DFT results

When AuMnSb (F-43m) is measured, the volume is 21.58 Å³/atom (diffraction). half-Heusler AuMnSb was studied in PBEsol, where its mean atomic volume equals 21.2 Å3/atom.
Within TM, In15PdSb16 [I-43m] (remark: doubtful) is found to have a largest local spin magnetic moment μ_spin of 0.014 μB.